Simulation summary

compound & space group & system & functional & remark & result & measured \\
\hline
indium oxide bromide (InOBr) & Pmmn, #59 & - & optB86b-vdW & - & calculated energy gap 2.0 eV & - \\
Hf$_3$GeO$_8$ & Pca2$_1$, #29 & - & HSE06 & - & heat of formation -3.1 eV atom⁻¹ & - \\
Fe$_2$SiSe$_4$ & I$\bar{4}$2m, #121 & - & a study of an altermagnet's splitting in HSE06 (with r2SCAN's k-mesh correction) & from a coarse k-mesh & HSE06-calculated average altermagnetic (AM) splitting of opposite-spin bands 0.067 eV & - \\
La$_5$Sb$_3$ & P6$_3$/mcm, #193 & - & PBE & - & cell volume per atom 33 Å^3/atom & - \\
KLaGeS4 & P21 & - & r²SCAN & - & bulk modulus 22 GPa & - \\
MgKN & Cmce, #64 & - & r²SCAN & - & cell volume per atom 20 Å^3/atom & - \\
antifluorite sodium monoxide & - & element: Na, temperature: 600, vacancies: 2 & PET-MAD, by classical dynamics & - & log10 of the Na tracer diffusion coefficient (or its upper bound) at 600 K with 2% Na vacancies, from MD with a universal interatomic potential -6.50 cm²/s; log₁₀ of the MD-simulated 600 K Na ionic conductivity σ (Na vacancy fraction 2%, universal MLIP, may be an upper limit) -1.20 S/cm; activation energy of sodium self-diffusion with 2% vacancies on the sodium sublattice from molecular dynamics with a universal machine-learning interatomic potential 0.28 eV & - \\
BeNiU & Pnma, #62 & - & r²SCAN & - & cell volume per atom 15 Å^3/atom & - \\
MgGeAs2 & I-42d & - & HSE06 & - & calculated direct band gap 1.57 eV & - \\
Ti$_7$Sb & Pm$\bar{3}$, #200 & - & PBE & - & mass per unit volume 5.35 g cm⁻³; signed distance to the hull of all other phases (positive above) 51 meV/atom; cohesive energy 5.11 eV atom⁻¹; D(E$_F$) 1.51 per eV per atom & - \\
kalsilite (AlKSiO$_4$) & P6$_3$, #173 & - & HSE06 & - & calculated energy gap 6.3 eV & - \\
zinc telluride (ZnTe) & P6$_4$22, #181 & - & r2SCAN+rVV10 & - & mass per unit volume 6.29 g cm⁻³; signed distance to the hull of all other phases (positive above) 141 meV/atom; cohesive energy 2.49 eV atom⁻¹ & ZnTe (F-43m): cohesive energy = 2.25 eV per atom (298 K); ZnTe (zincblende, F-43m): density = 5.639 g/cm³ \\
LiCsCl$_2$ & P4/nmm, #129 & - & r2SCAN+rVV10 & - & calculated energy gap 5.9 eV & - \\
AlGa$_3$Sm & I$\bar{4}$m2, #119 & - & the Hubbard-I limit (on PBEsol, with multiplets scaled to measurement) & - & unoccupied 4f state energy measured from the Fermi energy 0.47 eV; valency of the lanthanide ion within Hubbard-I 3 & - \\
Fe$_2$LaSi$_2$O$_8$ & P1, #1 & - & r2SCAN+U & - & mass per unit volume 4.11 g cm⁻³; signed distance to the hull of all other phases (positive above) 64 meV/atom & - \\
Co$_3$TlO$_6$ & C2/m, #12 & - & r2SCAN+U & - & magnetic moment per atom 0.0 μB per atom & - \\
ZrOSe & R$\bar{3}$m, #166 & - & r2SCAN+rVV10 & - & magnetic moment per atom 0.0 μB per atom & - \\
lithium lanthanum orthosilicate (LiLaSiO$_4$) & I$\bar{4}$, #82 & - & r²SCAN & - & calculated energy gap 5.2 eV & - \\
RhNaGe & I$\bar{4}$2m, #121 & - & r²SCAN & - & mass per unit volume 5.87 g cm⁻³; cohesive energy 3.90 eV atom⁻¹; D(E$_F$) 0.38 per eV per atom & - \\
MnBe$_4$N$_4$F & I$\bar{4}$, #82 & - & HSE06 & - & calculated energy gap 2.4 eV & - \\
BiRbO$_2$ & R$\bar{3}$m, #166 & - & r2SCAN+rVV10 & - & mass per unit volume 7.41 g cm⁻³; signed distance to the hull of all other phases (positive above) 122 meV/atom; cohesive energy 3.66 eV atom⁻¹ & - \\
CoCa$_2$O$_2$Br$_2$ & I4/mmm, #139 & - & r2SCAN+U+rVV10 & - & cell volume per atom 18 Å^3/atom & - \\
TaKS$_3$ & Cmcm, #63 & - & r2SCAN+rVV10 & - & mass per unit volume 4.00 g cm⁻³; cohesive energy 4.99 eV atom⁻¹ & - \\
W2FeB6 & R-3m & - & r²SCAN & - & cell volume per atom 9 Å^3/atom & - \\